Calculated properties

compound; space group; method; bulk modulus B0 [GPa]; observed
Y2PdAu; Fm-3m; r2SCAN; 96; -
Mg16TeSe12S3; P63/mmc; r2SCAN; 67; -
HfTiC2; R-3m; PBEsol; 254; -
Ba4Zn5As4O3; Pmna; r2SCAN; 56; -
Cu2IrO3; C2/m; r2SCAN; 168; -
Co2NiGe3; Pnma; r2SCAN; 151; -
1T-TiTe2; P-3m1; r2SCAN+D4; 27; bulk modulus 28.6 GPa (1T, CdI2-type trigonal, powder, high-pressure synchrotron XRD)
Al5Mo7N14; Cmcm; r2SCAN; 289; -
ScReC2; R3m; r2SCAN; 282; -
Ta2FeOsAl2; Cmcm; r2SCAN; 211; -
Mg2Zr6N9; Cmc2_1; r2SCAN; 211; -
ordered Sn1.5Ge1.5N4; R-3m; r2SCAN; 209; -
Nb12InSi4C6Bi; P-6; r2SCAN; 191; -
chalcopyrite CuBS2; -; r2SCAN; 123; -
Cs4ZnSe3; P21/m; r2SCAN; 14; -
ThSb3N; P2_1/m; r2SCAN+rVV10; 53; -
BaZr12Al2Ge; Cmcm; r2SCAN; 59; -
CsSc4S6; C2/m; r2SCAN; 54; -
Zr3Si2As4; Pmm2; r2SCAN; 123; -
TiTaW3Hg; P4/nmm; r2SCAN; 178; -
RbNd2PTe2; P-3m1; r2SCAN+rVV10; 42; -
Y5HfN6; C2/m; r2SCAN; 186; -
MgGa5O8; F-43m; r2SCAN; 182; -
LiMg14Ni4MoO20; P21/m; r2SCAN+U; 172; -